GeSi13 (R3m), uniaxial strain ∥ [1-100]: -1% by Tersoff (force field) -> energy relative to the unstrained cell 0.879 meV/atom, uniaxial stress, positive in tension -1.386 GPa
wurtzite GaN (P63mc) by GGA-PBEsol (remark: without LO-TO splitting) -> top optical phonon 677 cm-1; vs lab value: highest zone-centre phonon = 692 cm⁻¹ (300 K, inelastic x-ray scattering)
HfZrCN (P2/m), P2/m configuration, 67% heteroatomic pairs by GGA-PBEsol -> calculated band gap 0.00 eV
wurtzite ZnS (P63mc) by CHGNet 0.3.0+D3(BJ) (machine-learned potential) (remark: without LO-TO splitting) -> top optical phonon 278 cm-1; vs lab value: ZnS (F-43m): highest zone-centre phonon = 277 cm⁻¹ (Raman scattering at room temperature)